Calculated properties

## SnF<sub>2</sub> (Fm-3m)
DFT (PBEsol) results
calculated energy band gap: 3.13 eV

## Ag2TaNbO6 (R3)
PW91 results
calculated energy band gap: 1.62 eV

## P4S3Se3 (Cm), +2.4% biaxial strain in the (001) plane, other dimensions held
PBE+D3(BJ) results
calculated energy band gap: 0.00 eV

## GaAlO3 (R3c)
HSE06@PBE results
calculated energy band gap: 5.71 eV
experiment: GaAlO3 (alloy, R-3c): band gap = 6.45 eV (film, XPS energy-loss onset)

## ZrSiGe<sub>2</sub> (Pmm2)
DFT (PBEsol) results
calculated energy band gap: 0.00 eV

## Th<sub>2</sub>Zn (I4/mcm)
DFT (PBEsol) results
calculated energy band gap: 0.00 eV

## Li<sub>7</sub>TaO<sub>6</sub> (R3), ε<sub>biax</sub> = +1.5% in the (0001) plane, all other strains zero
HSE06@PBE results
calculated energy band gap: 6.26 eV

## Ga2AlAs3 (P3m1)
DFT (PBE) results
calculated energy band gap: 0.52 eV

## β-ZrNCl, at p = 4.5 GPa
SCAN results
calculated energy band gap: 2.01 eV
experiment: ZrNCl (R-3m) at ambient pressure: band gap = 3.0 eV

## NaAuC<sub>2</sub>N<sub>2</sub> (R-3), at p = 5 GPa
r2SCAN meta-GGA results
calculated energy band gap: 0.86 eV

## ScNbS<sub>4</sub> (P-6m2)
r2SCAN+rVV10 results
calculated energy band gap: 0.00 eV

## LaGaO3 (Pm-3m)
HSE06@PBE results
calculated energy band gap: 5.05 eV
experiment: LaGaO3 (orthorhombic perovskite, Pnma): band gap = 4.4 eV

## GaAlNAs (P3m1), -2.4% biaxial strain in the (0001) plane, other dimensions held
DFT-LDA results
calculated energy band gap: 0.00 eV

## Cu<sub>2</sub>PbGeS<sub>4</sub> (I-4), +1.2% equibiaxial strain in (001)
HSE06 hybrid DFT results
calculated energy band gap: 1.40 eV
experiment: unstrained Cu2PbGeS4 (trigonal): band gap = 1.55 eV

## BaAl<sub>2</sub>TiO<sub>6</sub> (P4/mmm)
r2SCAN meta-GGA results
calculated energy band gap: 0.60 eV

## Sn<sub>3</sub>ZnO<sub>4</sub>, sheet, biaxial strain ε<sub>∥</sub> = +1.5%
HSE06@PBE results
calculated energy band gap: 3.43 eV